crystal, space group, system, method, remark, result, observed
MnPtS2, "R-3m, no. 166", -, MVS, -, density of electronic states g(E) within roughly 0.2 eV on either side of the Fermi level 0.506 states/eV per atom; average electron speed at the Fermi level 4.815 10⁵ m/s; spin polarisation in the vicinity of the Fermi level 6.62 %; largest atomic spin magnetic moment 2.914 μB, -
Cu6Ge, "R-3m, no. 166", pressurized to 2 GPa, mBEEF, -, density of electronic states g(E) within roughly 0.2 eV on either side of the Fermi level 0.275 states/eV per atom, -
C8H12O4, "P-1, no. 2", pressurized to 4 GPa, optB88-vdW, -, electron effective mass m* 3.44 m₀, -
ordered ZnSe0.125Te0.875, "Pmm2, no. 25", [100]–[001] shear strain: +3.6%, Stillinger-Weber (force field), -, energy difference ΔE with respect to the unstrained lattice 2.956 meV per atom; shear stress τ 0.963 GPa, -
Sn2ZnCdTe4, P3m1, -1% biaxial strain in the (0001) plane, rev-vdW-DF2, -, cell volume per atom 34.5 A^3/atom, -
C2F3N, "P2_1/c, no. 14", pressurized to 1.5 GPa, GW (G0W0 from r2SCAN), -, theoretical bandgap 11.90 eV, -
AgGa6Sn, "Cmmm, no. 65", Cmmm site ordering, MACE-MPA-0 (machine-learned potential), "doubtful: the cells may differ in a second way, such as a distortion that only some of them made, so their differences needn't come from the stated change", relative energy E_rel (reference: P4/mmm ordering) 0.469 meV per atom, -
Ge2C, C2221, -, SevenNet-0 (machine-learned potential), doubtful: it relaxed to a cell whose proportions differ from the given one's by over 8%, cell volume per atom 15.7 A^3/atom, -
Na3ScF6, Fm-3m, -, PBEsol, -, cell volume per atom 14.4 A^3/atom, Na3ScF6 (P21/c): volume 13.20 Å³/atom (diffraction)
GaAl5P5As, P3m1, -, PET-OMAD-S (machine-learned potential), -, B_0 79 GPa, -
HfLa3N2, "I4/mmm, no. 139", -, WC, -, density of electronic states g(E) within roughly 0.2 eV on either side of the Fermi level 0.885 states/eV per atom, -
C3Se8, "P-1, no. 2", pressurized to 1 GPa, HSE06+D3, -, theoretical lowest direct band-gap energy E_dir 2.063 eV, -